Simulation summary

BaCo₂Ge₂ (I4/mmm, No. 139)
functional: r2SCAN+DMFT at 600 K with a fixed double counting, paramagnetic
band gap of the paramagnetic state from DMFT: 0.0 eV
DMFT mass enhancement: 1.35
DMFT-calculated electronic heat capacity coefficient per f.u.: 10.0 mJ/(mol K²)
highest DMFT-calculated instantaneous local moment along the quantization axis: 1.41 μB
largest PM-state long-lived site magnetic moment along one axis calculated with DMFT: 0.18 μB

Rb₂K₄Co₂O₅ (P4₂/mnm, No. 136)
functional: r2SCAN+rVV10
theoretical density: 3.41 g/cc
E_hull (compound itself excluded from the hull): -6 meV atom⁻¹
cohesive energy: 3.65 eV per atom

alpha-BaZr(PO₄)₂
functional: r2SCAN+rVV10
bulk modulus K: 61 GPa

Y₃RhGe₂ (Pnma, No. 62)
functional: r2SCAN meta-GGA
bulk modulus K: 81 GPa

kesterite Ag₂ZnSnTe₄
functional: HSE06 hybrid DFT
ΔEf: -0.3 eV per atom

BaCaVO(PO₄)₂ (P2₁/c, No. 14)
functional: the RPA on the spins' coupling (on r2SCAN+U's orbitals)
remark: too small to rank the orders
RPA ferromagnetic stabilization energy: 0.0 meV per magnetic atom

Ti3Ru (Immm)
functional: the RPA on formation and cohesion (on r2SCAN's orbitals)
RPA cohesive energy: 5.46 eV per atom

Ruddlesden–Popper Sr₄V₃O₁₀
functional: r2SCAN meta-GGA
bulk modulus K: 169 GPa

ZrB (R-3m)
functional: DFT (PBEsol)
rigidity modulus: 92 GPa
Young modulus: 231 GPa

rubidium ditungstate (Rb₂W₂O₇) (C2/c, No. 15), start: HSE06
functional: GW (G0W0 from HSE06)
computed bandgap: 7.9 eV

CoMnN₂ (R3m, No. 160)
functional: r2SCAN+DMFT at 600 K
proportion of states on the magnetic ions at the poorer edge of the DMFT band gap, defined as 0 if the gap is absent or set by a broad band: 0.00 %

tetragonal Heusler Rh₂MnSb
functional: r2SCAN meta-GGA
theoretical density: 10.38 g/cc
E_hull (compound itself excluded from the hull): 29 meV atom⁻¹
cohesive energy: 4.66 eV per atom
electronic DOS g(EF): 0.32 per eV per atom

VFeSb (F-43m)
functional: r2SCAN meta-GGA
maximum local magnetic moment: 1.81 μB
saturation magnetisation μ_0M_s: 0.00 T
abs((N_↑ − N_↓)/(N_↑ + N_↓)) at EF: 97 %

CsLiZnO2 (C2/c)
functional: AFQMC on cohesion (with the RPA's size correction)
E_coh (AFQMC): 3.501 eV per atom
fraction of the cohesive energy due to electron correlation: 46 %

La2Zr2O7 (Fd-3m)
functional: the RPA on formation and cohesion (on r2SCAN's orbitals)
remark: from hcp Zr
RPA formation energy: -3.74 eV per atom
experimental value: formation enthalpy = -4102 kJ/mol (powder, 298 K, high-temperature oxide melt drop solution calorimetry)

AuGa (Pnma)
functional: DFT (PBEsol)
rigidity modulus: 27 GPa
Young modulus: 74 GPa